Calculated properties

When CePO4 (P21/c) is measured, the bulk modulus is 121 GPa (polycrystal). With r2SCANh, we obtain for CePO4 (P21/c) a K_0 of 122 GPa.

Calculations on CaB4O7 (P2_1/c) with AM05 yield a calculated direct band gap of 5.80 eV.

With r2SCAN+D3, we obtain for tetragonal spinel LiZnNbO4 an electronic contribution to the dielectric constant of 4.23.

As measured, CsHoZnTe3 (Cmcm) has a band gap of 2.12 eV (orthorhombic, approximate). With r2SCANh, we obtain for CsHoZnTe3 (Cmcm) (geometry: r2SCAN-rVV10) (remark: 4f levels left out) a calculated electronic band gap of 2.22 eV.

Calculations on PdCrO2 (R-3m) with vdW-DF2 yield an E_f of -1.68 eV atom⁻¹.

In experiments on CdS (F-43m), the formation enthalpy is -147.6 kJ/mol, or -0.7651 eV/atom (powder, 298 K, oxide melt drop solution calorimetry). With B3LYP, we obtain for zinc blende CdS an E_f of -0.83 eV atom⁻¹.

In the lab, MgO (Fm-3m) shows a shear modulus of 131 GPa (periclase, 298 K, isotropic aggregate (VRH)), a Young's modulus of 303.4 GPa (ceramic), a Poisson's ratio of 0.18 (298 K), a C11 of 296.8 GPa (single crystal, Brillouin light scattering) and a C12 of 95.1 GPa (rock salt, single crystal, 300 K, Brillouin light scattering with XRD). Calculations on MgO (Fm-3m) with optB86b-vdW yield an isotropic shear modulus of 126 GPa, an E_iso of 298 GPa, a Poisson's ratio (polycrystalline average) of 0.181, a stiffness matrix element C11 of 291 GPa, a stiffness matrix element C12 of 88.1 GPa and a stiffness matrix element C13 of 88.1 GPa.

Experimentally, ZnSiP2 (I-42d) has a = 5.398 Å (chalcopyrite, X-ray diffraction). Calculations on chalcopyrite ZnSiP2 with HSE06+D3 yield a length of lattice vector a of 5.336 Å and a c-axis length of 10.345 Å.

In experiments on InCl3 (C2/m), the formation enthalpy is -128.4 kcal/mol, or -1.392 eV/atom (298 K). Calculations on InCl3 (C2/m) with optB88-vdW yield an E_f of -1.32 eV atom⁻¹.

With r2SCAN+rVV10, we obtain for normal spinel ZnFe2O4 (remark: with HSE06's ε∞) a highest zone-center phonon frequency with LO-TO splitting of 663 cm⁻¹.

In experiments on BaV2O5(SeO3) (Pnma), the band gap is 2.13 eV (powder, UV-vis diffuse reflectance). Calculations on BaV2O5(SeO3) (Pnma) with HSE06+D3 yield a calculated direct band gap of 3.40 eV.

Experimentally, TaV2 (Fd-3m) has a volume of 15.29 Å³/atom (diffraction). Calculations on C15 TaV2 (Fd-3m) with r2SCANh yield a volume of 14.8 A^3/atom.